Formula; Space group; Functional; V/N [A^3/atom]; lab value
La4Ti2Zn2Bi3AsO4; Fmm2; DFT (PBEsol); 20.9; -
ordered Mg₀.₈Zn₀.₂Ag; P4/mmm; PET-OMat-S (machine-learned potential); 18.0; -
CeSI; Pbca; DFT (PBEsol); 28.9; volume = 30.90 Å³/atom (diffraction)
LuCo2Ge2; I4/mmm; DFT (PBEsol); 14.8; -
RuIr₈; I4/mmm; SevenNet-0 (machine-learned potential); 14.5; -
RuPt₅Ag₄Cu₄; P1; SevenNet-l3i5 (machine-learned potential); 15.2; -
Mg₂CdZn₂Se₅; R3m; SevenNet-0 (machine-learned potential); 26.2; -
TaW₄; I4/m; EAM (force field); 16.2; -
CdZn₂STe₂; I-4m2; PET-OMAD-S (machine-learned potential); 26.7; -
YFeF6; Fm-3m; PET-OMat-S (machine-learned potential); 17.7; -
Ca₂CdSb₂; Pnma; DFT (PBEsol); 28.5; volume = 29.25 Å³/atom (120 K, diffraction)
ordered Mg₀.₅Zn₀.₅Pd; P4/mmm; DFT (PBEsol); 14.4; -